Computed values

When hexagonal Ta₄GeC₂P (P6̄m2) is calculated with HSE06 (remark: doubtful: it includes the strain energy of another functional's geometry), the formation energy is -0.76 eV/atom. When Ta2NbMo3 (R-3m) is calculated with LDA, the V/N is 16.8 Å³ per atom. When HfSnO4 (Cmmm) (-0.5% biaxial strain in the (001) plane) is calculated with HSE06, the calculated minimum direct band gap is 4.163 eV. We ran PBEsol on trigonal CsK₂ScP₂O₈ (P3̄m1) (under uniaxial strain of -2.4% in the [112̄0] direction) and found that its calculated band-gap energy is 4.38 eV. We ran PBEsol+DMFT on trigonal hafnium titanium vanadium nitride HfTiVN₃ (P3m1) ((0001) in-plane biaxial strain of +1.6%) and found that its largest screened d-shell local moment in the paramagnetic phase is 1.716 μB and its largest equal-time local magnetic moment of any d shell is 2.316 μB. When orthorhombic CdPbSTe (Pmm2) is calculated with HSE06, the Θ_D (elastic) is 162.6 K. When orthorhombic TaAu intermetallic (Cmme) (pressure: 5 GPa) is calculated with MACE-MPA-0 (machine-learned potential) (remark: without LO-TO splitting), the highest-frequency Γ mode without LO–TO splitting is 144 cm^-1. We ran HSE06 on GaAlNAs (Cc) and found that its calculated minimum direct band gap is 2.180 eV and its direction-averaged hole mass m_h (harmonic mean) is 1.310 m_0. We ran r2SCAN on orthorhombic Cs₂Li₄AsSb (Pmm2) (remark: doubtful) and found that its direction-averaged hole mass m_h (harmonic mean) is 0.415 m_0. When tetragonal strontium calcium bismuth sulfide Sr₂Ca₂Bi₂S (I4/mmm) (under uniaxial strain of -4.5% in the [001] direction, other dimensions fixed) is calculated with PBEsol, the E_strain is 20.48 meV per atom and the stress along the uniaxial loading direction (positive for tension) is -4.746 GPa. We ran LAK on orthorhombic Hf₂Mo intermetallic (Cmcm) and found that its mean density of states in a window of roughly ±0.2 eV centred on E_F is 1.013 states/eV per atom. When scheelite lutetium niobate ((001) in-plane biaxial strain of -0.5%) is calculated with PBEsol, the ε(0) is 23.5. Experiment gives unstrained LuNbO4 (C2/c) a static permittivity of 17.4 (ceramic, microwave frequency (GHz)). We ran PBEsol on tetragonal lithium oxide (Li₂O) (P4₂/mnm) ((110) in-plane biaxial strain of -3.6%, no out-of-plane cell relaxation) and found that its lowest Γ-point phonon frequency excluding acoustic modes (imaginary reported as negative) is 113.3 cm^-1, its average high-frequency dielectric constant is 3.066 and its static refractive index n(0) averaged over directions is 1.751. Measurements on unstrained Li2O (Fm-3m) find an electronic permittivity of 2.68 (infrared reflectivity) and a refractive index of 1.64 (at 590 nm). We ran HISS on α-Ta2C (P-3m1) (remark: doubtful) and found that its mean magnitude of the group velocity on the Fermi surface is 5.380 10⁵ m/s. We ran vdW-DF2 on tetragonal cesium rubidium sodium sulfide CsRbNa₂S₂ (P4mm) and found that its formation energy is -1.31 eV/atom. When trigonal Cd₃Zn₃S₂Se₄ (P3m1) (under uniaxial strain of -0.8% in the [11̄00] direction) is calculated with HSE06, the calculated minimum direct band gap is 1.756 eV, the E_strain is 0.289 meV per atom and the stress along the uniaxial loading direction (positive for tension) is -0.465 GPa. We ran PET-OMat-S (machine-learned potential) on tetragonal Rh₆ZnAgGa₄ intermetallic (I4/mmm) and found that its V/N is 14.3 Å³ per atom. We ran PBEsol on tetragonal Ru₃PtCu₂Al₆ intermetallic (I4mm) and found that its bulk modulus B_0 is 184 GPa. We ran vdW-DF-C09 on orthorhombic CaLaMg₄ intermetallic (Immm) and found that its mean density of states in a window of roughly ±0.2 eV centred on E_F is 0.919 states/eV per atom. When cubic MgZrIrIn intermetallic (F4̄3m) is calculated with rSCAN, the calculated band-gap energy is 0.88 eV. When triclinic Ag₂InGaSSe₃ (P1) is calculated with r2SCAN, the length of lattice vector a is 5.963 Å, the lattice parameter b is 6.061 Å, the c is 7.045 Å, the calculated density is 5.449 g/cc and the mean nearest-neighbor separation is 2.427 Å. We ran DD-RSH-CAM on orthorhombic yttrium scandium indium nitride Y₂ScInN₄ (Cmmm) (pressure: 8 GPa) and found that its calculated band-gap energy is 2.04 eV. We ran r2SCAN on orthorhombic Pt₃Zn₂Al intermetallic (Cmmm) and found that its V/N is 14.3 Å³ per atom. When trigonal Hf₂TiPt₉ intermetallic (P3̄m1) ((0001) in-plane biaxial strain of -2.25%) is calculated with LDA, the mean density of states in a window of roughly ±0.4 eV centred on E_F is 0.463 states/eV per atom. When cubic Co₇Al intermetallic (Fm3̄m) (under uniaxial strain of -1.5% in the [001] direction) is calculated with PBEsol+DMFT, the calculated band-gap energy is 0.00 eV. We ran PBEsol on rhombohedral Zr₂VFe₃ intermetallic (R3̄m) (pressure: 8 GPa) and found that its V/N is 13.4 Å³ per atom. We ran r2SCAN on CdZr3N (Pmmm) (on the lattice of MgZr3N) and found that its ρ(300 K) is 42.2 uOhm cm. When triclinic Ti₂S₄Br₃Cl (P1) (fixed Hf₂S₄Br₃Cl cell) is calculated with rVV10 (remark: without LO-TO splitting), the highest-frequency Γ mode without LO–TO splitting is 547 cm^-1. When MgBe2SeS2 (Cc) is calculated with CHGNet 0.3.0+D3(BJ) (machine-learned potential), the lowest Γ-point phonon frequency excluding acoustic modes (imaginary reported as negative) is 72.86 cm^-1. When B1 zinc oxide is calculated with LDA, the calculated band-gap energy is 0.88 eV. In experiments on ZnO (P63mc), the band gap is 3.2 eV (300 K). We ran HSE06+D3(BJ) on trigonal hafnium titanium telluride HfTi₂Te₆ (P3̄1m) and found that its bulk modulus B_0 is 41 GPa. We ran HSE06 on hexagonal YZr₃ intermetallic (P6̄m2) and found that its formation energy is 0.07 eV/atom.